Calculated properties

According to r²SCAN, orthorhombic Bi in Pnma (at 2 GPa) (remark: doubtful) has a density of states within about 0.2 eV of the Fermi energy of 0.368 states/eV per atom.
At the GGA-PBEsol level, monoclinic Se<sub>3</sub>Ta<sub>2</sub> in P2<sub>1</sub>/m (+3% biaxial strain in the (001) plane, other dimensions held) shows a calculated band gap of 0.00 eV.
At the r2SCAN+rVV10 level, hexagonal Cd<sub>4</sub>GaN<sub>2</sub>Zn in P-6m2 shows a density of states within about 0.2 eV of the Fermi energy of 0.338 states/eV per atom.
At the GGA-PBEsol level, Ca2Ag in P-62m shows an energy relative to the I4/mcm phase of 2.04 meV/atom.
According to AM05, CdSc2Ni in P4/mmm has a calculated band gap of 0.00 eV.
At the SCAN level, orthorhombic MnNi<sub>2</sub>Zr<sub>2</sub> in Immm shows a density of states within about 0.2 eV of the Fermi energy of 1.028 states/eV per atom, a spin polarisation near the Fermi level of -13.57 % and a highest spin magnetic moment among all atomic sites of 3.615 μB.
According to rVV10, monoclinic C<sub>4</sub>Te<sub>6</sub> in P2<sub>1</sub>/c (remark: doubtful) has a hole effective mass (harmonic mean over directions) of 0.994 m_0.
At the r²SCAN level, orthorhombic Co<sub>3</sub>Pt<sub>5</sub> in Pmm2 shows a volumetric mass density of 17.16 g/cc, a mean distance to the closest neighbouring atom of 2.580 Å, a lattice constant a of 2.717 Å, a unit-cell edge length b of 4.367 Å, a unit-cell edge length c of 9.397 Å and a mean distance d<sub>avg</sub> of the 12 nearest atoms from the Pt site of 2.745 Å.
According to GGA-PBEsol, VMo4Sn in Cmmm (at 6 GPa) has a density of states within about 0.2 eV of the Fermi energy of 0.979 states/eV per atom.
According to PBEsol+SOC, hexagonal Sb<sub>2</sub>Tl in P6/mmm (on the lattice of TlBi2) has a density of states within about 0.2 eV of the Fermi energy of 0.538 states/eV per atom.
At the GGA-PBEsol level, rhombohedral CoIrTi<sub>2</sub> in R-3m shows a B<sub>0</sub> of 213 GPa.
At the MS0 level, CaB6 in Pm-3m shows a cell volume per atom of 10.1 Å3/atom. Measurements on it find a volume of 10.17 Å³/atom (diffraction).
According to MACE-MPA-0 (machine-learned potential), trigonal S<sub>2</sub>Se<sub>4</sub>TiZr<sub>2</sub> in P3m1 (remark: doubtful: it includes the strain energy of another functional's geometry) has a formation energy from the elements of -1.30 eV per atom.
According to GGA-PBEsol, hexagonal AgAl<sub>3</sub> in P6<sub>3</sub>/mmc has a power reflection coefficient at 589 nm of 88.87 %, a RI at 589 nm of 1.107, an extinction coefficient κ (λ = 589 nm) of 5.946, a RI at 193 nm of 0.478 and an extinction coefficient κ (λ = 193 nm) of 1.703.
According to HSE, CaRhCoP2 in I-4m2 (at 16 GPa) has a total magnetic moment per atom of 0.20 μB/atom.
At the rVV10 level, cubic He in Im-3m (at 1.5 GPa) shows a calculated direct gap E<sub>g</sub>,dir of 19.05 eV.